With PBEsol, we obtain for ordered In0.4Ga0.2Al0.4N (R3m) a volume of 12.6 Å³/atom.
Calculations on Yb2SnTiO6 (P4/mmm) with MACE-MPA-0 (machine-learned potential) yield a volume of 12.2 Å³/atom.
Calculations on ordered Ge0.75Si0.25 (P3m1) with PET-OMAD-S (machine-learned potential) yield a volume of 22.0 Å³/atom.
Calculations on NaBa4Sb3O (I4/mcm) with PBE yield a volume of 35.6 Å³/atom.
With PBE+U, we obtain for LiVSiO4 (Cmcm) a volume of 10.1 Å³/atom.
With r2SCAN, we obtain for Ta5NbC2N4 (Cm) (+1.5% uniaxial strain along [001]) a volume of 11.8 Å³/atom.
Calculations on AuPb4 (Ccce) with PBEsol yield a volume of 28.2 Å³/atom.
Calculations on the iridium molybdenum oxide IrMoO5 (Amm2) (+4.5% equibiaxial strain in (001)) with MACE-MPA-0 (machine-learned potential) yield a volume of 14.6 Å³/atom.
With PET-OMAD-S (machine-learned potential), we obtain for rhombohedral GeTe a volume of 26.1 Å³/atom. Measurements on GeTe (Fm-3m) find a volume of 26.81 Å³/atom (diffraction).
With GFN1-xTB (tight binding), we obtain for ordered MoS1.5Se0.5 (P3m1) (remark: doubtful: it relaxed to a cell whose proportions differ from the given one's by over 8%) a volume of 18.5 Å³/atom.
With SevenNet-l3i5 (machine-learned potential), we obtain for the barium tantalum hafnium oxide Ba3TaHf2O9 (P4/mmm) a volume of 14.6 Å³/atom.
With PBEsol, we obtain for the cesium copper bromide CsCu2Br3 (Cmcm) a volume of 28.1 Å³/atom. Measurements on it find a volume of 29.52 Å³/atom (diffraction).
Calculations on ordered Cd0.5Hg0.5S0.2Se0.8 (Cm) with PET-MAD-S 1.6 (machine-learned potential) yield a volume of 28.6 Å³/atom.
With SevenNet-l3i5 (machine-learned potential), we obtain for ordered CdS0.75Se0.25 (P3m1) a volume of 27.1 Å³/atom.
With MACE-MPA-0 (machine-learned potential), we obtain for SrPbZrTiO6 (Pmm2) a volume of 14.0 Å³/atom.
With MACE-MPA-0 (machine-learned potential), we obtain for PbGe3S2Se2 (Imm2) a volume of 25.4 Å³/atom.
With PET-OMAD-S (machine-learned potential), we obtain for ordered Hf0.5Ti0.5Si (Pmc2_1) (+2% equibiaxial strain in (001)) a volume of 16.1 Å³/atom.
With PET-MAD-S 1.6 (machine-learned potential), we obtain for WMoSi4 (C2/m) (-3% uniaxial strain along [001]) a volume of 13.1 Å³/atom.
Calculations on ordered Ta0.5Nb0.5Co3 (P-6m2) (+1.5% [11-20] uniaxial strain) with PET-OMat-S (machine-learned potential) yield a volume of 12.1 Å³/atom.
Calculations on ordered ZnS0.2Se0.4Te0.4 (Imm2) with LDA yield a volume of 23.3 Å³/atom.
With PBEsol, we obtain for the manganese cadmium telluride MnCdTe2 (R3m) (spins antiparallel between neighbouring (0001) planes) a volume of 32.2 Å³/atom.
With PBE+U, we obtain for the strontium manganese gallium fluoride SrMnGaF7 (C2) a volume of 13.6 Å³/atom.
Calculations on NbSnSi4Ge6 (C222) with SevenNet-l3i5 (machine-learned potential) yield a volume of 23.6 Å³/atom.
With TPSS, we obtain for B35 FeGe (moments aligned ferromagnetically) a volume of 14.1 Å³/atom. Measurements on FeGe (P213) find a volume of 12.89 Å³/atom (diffraction).